DFT results

IrGe [Pnma], (010) surface | GGA-PBEsol | E_vac − E_F 4.83 eV
Lu2In [P63/mmc], (10-12) surface | r²SCAN | E_vac − E_F 3.63 eV
MgCuZn [Imma], (112) surface | r²SCAN | E_vac − E_F 4.07 eV
trigonal MgAl2Ge2 [P-3m1, No. 164], (0001) facet | r²SCAN | E_vac − E_F 4.04 eV
tetragonal Pt5SnP [P4/mmm, No. 123], (112) facet | r²SCAN | E_vac − E_F 5.09 eV
MnP-type IrSi [Pnma], (010) surface | r2SCAN+rVV10 | E_vac − E_F 4.99 eV [experiment: IrSi (Pnma): work function = 5.08 eV (photoemission in UHV)]
beta-niobium subnitride, (11-21) facet | GGA-PBEsol | E_vac − E_F 4.11 eV
tetragonal TiCo4Be3 [P4/mmm, No. 123], (112) facet, nonmagnetic calculation | r²SCAN | E_vac − E_F 4.68 eV